Calculated properties

Compound, Space group, System, expt., Theory, Remark, Result
Ba2Y2O5, P21/c, -, -, optB88-vdW, doubtful: the cell's symmetry or starting geometry may have kept it from a lower structure, calculated smallest direct gap 2.893 eV
GeInNaS4, I-4, -, -, WC, -, calculated smallest direct gap 2.487 eV
ordered Mg0.4Zn0.6S0.2Se0.8, R3m, -, -, OFR2, -, calculated smallest direct gap 1.752 eV
C2N2O6S2, C2/c, -, -, HSE06+D3(BJ), -, calculated smallest direct gap 5.387 eV
AuCdF5, P-1, at the lattice parameters of CaAuF5, -, PBEsol, -, calculated smallest direct gap 2.267 eV
C10H6Te2, P-1, "biaxially strained by -3.6% in the (001) plane, cell otherwise fixed", -, HSE06+D3, -, calculated smallest direct gap 2.771 eV; hole mass (harmonic mean over directions) 1.671 m_e
C8H6Se2, P21/c, at 6 GPa, -, HSE06+D3(BJ), -, calculated smallest direct gap 2.952 eV
Cs2I6Se, Fm-3m, -, -, HSE06, -, calculated smallest direct gap 1.813 eV
gray elemental selenium, -, "+1.5% shear, axes [11-20] and [0001]", unstrained Se (P3221): smallest direct gap = 1.95 eV (at an unstated temperature), PBEsol, doubtful: the result may owe much to the strain of another method's geometry, calculated smallest direct gap 1.437 eV
Ba2LuBiO6, R-3, -, -, PBEsol+D3(BJ), -, calculated smallest direct gap 1.645 eV
As2CuK4Rb, R-3m, -, -, HSE06, -, calculated smallest direct gap 1.575 eV; shear modulus (Hill average) 7.19 GPa; Young's modulus (Hill average) 19.05 GPa; elastic constant C11 35.44 GPa; elastic constant C12 13.38 GPa; elastic constant C13 5.56 GPa
AgGaSe2, P42/m, -, "AgGaSe2 (chalcopyrite, I-42d): band gap = 1.8 eV (298 K)", HSE06, -, calculated smallest direct gap 3.663 eV; shear modulus (Hill average) 3.82 GPa; Young's modulus (Hill average) 9.38 GPa; elastic constant C11 12.29 GPa; elastic constant C12 -3.41 GPa; elastic constant C13 1.85 GPa
C3H6N8, P-1, under biaxial strain of -1% in the (001) plane, -, HISS, -, calculated smallest direct gap 5.826 eV
As2CK2, I4/mmm, -, -, PBEsol+D3(BJ), -, calculated smallest direct gap 1.545 eV
Zr2Hf2PtSe10, P3m1, +1.5% uniaxial strain along [11-20], -, HSE06, -, calculated smallest direct gap 1.368 eV
CsRbK2Sr4Bi4, I4mm, +1.6% biaxial strain in the (001) plane, -, DD-PBE0, -, calculated smallest direct gap 1.320 eV; median energy of the optical transitions 3.460 eV
Ag2HfS2Se, C2/m, -1% axial strain in the [010] direction, -, PBEsol, -, calculated smallest direct gap 0.966 eV
BaBiNaS3, P21/m, at the lattice parameters of BaAgBiS3, -, PBEsol, -, calculated smallest direct gap 1.483 eV
ordered Cd0.5Zn0.5S, P3m1, "biaxially strained by +2% in the (0001) plane, cell otherwise fixed", -, PBEsol, -, calculated smallest direct gap 1.248 eV
InSeCl, P3m1, -, -, HSEsol, -, calculated smallest direct gap 2.501 eV
C3H6MoN2O6, P21/m, -, -, rVV10, -, calculated smallest direct gap 2.527 eV
digallium tetrabromide, C2/m, -, -, rev-vdW-DF2, -, calculated smallest direct gap 2.196 eV
In3VO7, R3m, -1% biaxial strain in the (0001) plane, -, HSE06, -, "calculated smallest direct gap 4.390 eV; energy relative to the unstrained cell 1.007 meV/atom; mean in-plane stress, positive in tension -0.879 GPa"
aluminium tetraoxycarbide, Cmc21, "+4.5% shear, axes [010] and [100]", -, DD-RSH-CAM, -, calculated smallest direct gap 6.591 eV; median energy of the optical transitions 12.20 eV